{"compound": "CoBi2FeO6", "space_group": "C2/m", "method": "PET-OMat-S (machine-learned potential)", "shear modulus (Hill average) [GPa]": 32.11, "Young's modulus (Hill average) [GPa]": 88.31}
{"compound": "tetragonal Sn₂LaRbO₆", "space_group": "#121", "method": "DFT (PBEsol)", "density [g/cm³]": 6.876, "mean distance to the nearest neighbour [Å]": 2.180, "lattice constant a [Å]": 5.693, "lattice constant c [Å]": 8.312, "mean distance from the Rb site to its 8 nearest neighbours [Å]": 2.813}
{"compound": "NaCl-type BaS", "system": "+2% axial strain along [001] at fixed cross-section", "method": "DFT (PBEsol)", "energy relative to the unstrained cell [meV/atom]": 3.626, "uniaxial stress, positive in tension [GPa]": 1.832}
{"compound": "tetragonal ordered Cd₁.₅Mg₀.₅GeO₃", "space_group": "#99", "method": "rVV10", "formation energy [eV per atom]": -1.14}
{"compound": "orthorhombic ordered W₀.₂₅Mo₀.₇₅S₂", "space_group": "#25", "system": "+3% (010) biaxial strain", "method": "GFN1-xTB (tight binding)", "remark": "doubtful: it relaxed to a cell whose proportions differ from the given one's by over 8%", "energy relative to the unstrained cell [meV/atom]": 18.73, "mean in-plane stress, positive in tension [GPa]": 5.423}
{"compound": "orthorhombic CdBaSi₂", "space_group": "#38", "method": "DFT (PBEsol)", "density of states within about 0.2 eV of the Fermi level [states/eV per atom]": 0.442, "mean Fermi velocity [10⁵ m/s]": 5.275}
{"compound": "tetragonal Al₄CuPt", "space_group": "#123", "system": "P = 2.5 GPa", "method": "PW91", "volume [Å³ per atom]": 16.8}
{"compound": "stannite ZnCu₂GeSe₄", "space_group": "#121", "method": "DFT (r2SCAN)", "remark": "doubtful: the gap is so narrow that the bands may be crossed or inverted", "calculated smallest direct gap [eV]": 0.089, "experimental value": "ZnCu2GeSe4 (I-4): band gap = 1.38 eV (powder, diffuse reflectance)"}
{"compound": "tetragonal Zr₂LaKO₆", "space_group": "#121", "system": "+2.4% (001) biaxial strain", "method": "SevenNet-l3i5 (machine-learned potential)", "energy relative to the unstrained cell [meV/atom]": 12.82, "mean in-plane stress, positive in tension [GPa]": 5.812}
{"compound": "ScAlN2", "space_group": "R-3m", "method": "DFT (PBE)", "calculated smallest direct gap [eV]": 1.549}
{"compound": "trigonal Na₃BrI₂", "space_group": "#164", "system": "+1% (0001) biaxial strain", "method": "DFT (PBEsol)", "volume [Å³ per atom]": 30.8}
{"compound": "GeSc2Se2Te2", "space_group": "I-4m2", "system": "at 1 GPa", "method": "DFT (PBEsol)", "volume [Å³ per atom]": 25.0}
{"compound": "monoclinic Fe₄HfLaSi₄", "space_group": "#12", "method": "SevenNet-0 (machine-learned potential)", "bulk modulus [GPa]": 162}
{"compound": "rhombohedral SnPt₂Re₂Sb", "space_group": "#160", "method": "PET-OMat-S (machine-learned potential)", "remark": "without LO-TO splitting", "highest zone-center phonon frequency [cm⁻¹]": 206}
{"compound": "monoclinic ZnSiO₃", "space_group": "#12", "system": "[010] axis strained uniaxially by +1%", "method": "DFT (r2SCAN)", "volume [Å³ per atom]": 9.5, "experimental value": "unstrained ZnSiO3 (C2/c): volume = 11.05 Å³/atom (diffraction)"}
{"compound": "tetragonal PtNaGe₃", "space_group": "#107", "method": "PET-OMat-S (machine-learned potential)", "volume [Å³ per atom]": 20.5}
{"compound": "monoclinic ordered ZnGe₀.₅Si₀.₅N₂", "space_group": "#7", "method": "DFT (PBE)", "lattice constant a [Å]": 5.161, "lattice constant b [Å]": 5.395, "lattice constant c [Å]": 8.212, "density [g/cm³]": 5.359, "mean distance to the nearest neighbour [Å]": 1.846, "β of the conventional cell [°]": 128.8}
{"compound": "LiNbO3-type ZnTiO3", "space_group": "R3c", "system": "+1.5% uniaxial strain along [1-100]", "method": "PBEsol0", "calculated band gap [eV]": 5.22, "experimental value": "unstrained ZnTiO3 (R-3): band gap = 3.06 eV"}
{"compound": "monoclinic ordered WSe₀.₇₅Te₁.₂₅", "space_group": "#6", "system": "+0.5% (001) biaxial strain", "method": "r²SCAN+D3(BJ)", "volume [Å³ per atom]": 24.3}
{"compound": "orthorhombic NbAlO₄", "space_group": "#30", "system": "-1.5% (100) biaxial strain", "method": "HSE03", "calculated band gap [eV]": 4.34}
{"compound": "trigonal Ga₂NP", "space_group": "#156", "system": "-2.4% (0001) biaxial strain", "method": "PET-OMAD-S (machine-learned potential)", "energy relative to the unstrained cell [meV/atom]": 11.67, "mean in-plane stress, positive in tension [GPa]": -5.261}
{"compound": "cubic AlInAu", "space_group": "#216", "method": "DFT (PBE)", "volume [Å³ per atom]": 21.5}
{"compound": "AlPN2", "system": "sheet, +0.8% biaxial strain in its plane", "method": "DFT (r2SCAN)", "electron affinity [eV]": 4.26}
{"compound": "NbMoRu2", "space_group": "P4/mmm", "system": "-0.75% biaxial strain in the (100) plane", "method": "PET-OMAD-S (machine-learned potential)", "lowest optical phonon at the zone centre (negative if imaginary) [cm⁻¹]": 99.44}
{"compound": "rhombohedral PtMnO₃", "space_group": "#148", "method": "PBE+U", "largest spin moment on one atom [μB]": 4.570}
{"compound": "YInN2", "space_group": "R-3m", "method": "GW (G0W0 from PBE)", "calculated band gap [eV]": 2.08}
{"compound": "paratellurite (TeO₂)", "method": "DFT (r2SCAN)", "volume [Å³ per atom]": 14.9, "experimental value": "volume = 14.66 Å³/atom (diffraction)"}
{"compound": "tetragonal AlZr₂", "space_group": "#140", "system": "+0.5% (001) biaxial strain", "method": "DFT (PBEsol)", "density of states within about 0.2 eV of the Fermi level [states/eV per atom]": 1.101, "energy relative to the unstrained cell [meV/atom]": 0.564, "mean in-plane stress, positive in tension [GPa]": 0.497}
{"compound": "monoclinic TaYO₄", "space_group": "#4", "system": "+1.6% (001) biaxial strain", "method": "DFT (PBE)", "mean in-plane stress, positive in tension [GPa]": 5.065}
{"compound": "rhombohedral BiLiF₆", "space_group": "#148", "method": "GW (G0W0 from PBE)", "calculated band gap [eV]": 6.18}
{"compound": "BaVP2O8", "space_group": "C2/c", "method": "PBE+U", "net magnetic moment [μB per atom]": 0.08}
{"compound": "tetragonal Pb₄AuPd", "space_group": "#97", "system": "-1.2% (001) biaxial strain", "method": "DFT (PBEsol)", "calculated band gap [eV]": 0.00}